Calculated properties

- ScInN2 (P4/mmm), +1% uniaxial strain along [001]: PBEsol cell volume per atom 12 Å³ per atom
- Zr3N2 (R3m): PBE mean density of states in a window of roughly ±0.2 eV centred on E_F 0.746 states/eV per atom
- Ni2Cu2InGa (P-6m2): MACE-MPA-0 (machine-learned potential) frequency of the lowest Γ-point optical mode (negative values denote imaginary frequencies) -54.75 cm^-1
- Zr3Al3C5 (P63/mmc), +2% uniaxial strain along [0001]: r²SCAN cell volume per atom 12 Å³ per atom
- AuBiZr2O6 (P4/mmm): MACE-MPA-0 (machine-learned potential) C11 263.0 GPa, C12 79.63 GPa, C13 131.0 GPa, C33 280.8 GPa, C44 -6.84 GPa
- ScN (P63/mmc), +3.38% shear strain between [0001] and [1-100]: PBE hole conductivity effective mass (directional harmonic mean) 0.341 mₑ
- Na2Ti2Sb2O (I4/mmm), +2.4% biaxial strain in the (110) plane: MACE-MPA-0 (machine-learned potential) total energy per atom referenced to zero strain 8.051 meV atom⁻¹, average of the two in-plane principal stresses (tension taken as positive) 2.414 GPa
- Ga4AsN3 (P-43m): MACE-MPA-0 (machine-learned potential) frequency of the lowest Γ-point optical mode (negative values denote imaginary frequencies) 95.91 cm^-1
- alpha-cristobalite SiO2 (P41212), at 3 GPa: r2SCAN+rVV10 cell volume per atom 12 Å³ per atom; vs measured: SiO2 (P41212) at ambient pressure: volume = 14.11 Å³/atom (10 K, diffraction)
- NbNi3 (Pm-3m): PBE total magnetic moment per atom 0.2 μB/atom
- Na2Te (P63/mmc): PBE+D4 C33 28.44 GPa, C44 11.75 GPa
- Ti2BiAlO6 (P4/mmm), at 2.5 GPa: r²SCAN mean density of states in a window of roughly ±0.2 eV centred on E_F 0.060 states/eV per atom
- CrTiS4 (Cmmm): PBE cell volume per atom 19 Å³ per atom
- GaB5N4P2 (P3m1): LDA mean density of states in a window of roughly ±0.4 eV centred on E_F 0.069 states/eV per atom
- cubic SrTiO3, at 6 GPa: PBEsol (remark: without LO-TO splitting) highest phonon wavenumber at q = 0 (without LO–TO splitting) 570 cm^-1; vs measured: SrTiO3 (cubic perovskite, Pm-3m) at ambient pressure: highest zone-centre phonon = 546 cm⁻¹ (earlier experimental reports)
- Sr4Cl5F3 (P-43m): r²SCAN cell volume per atom 24 Å³ per atom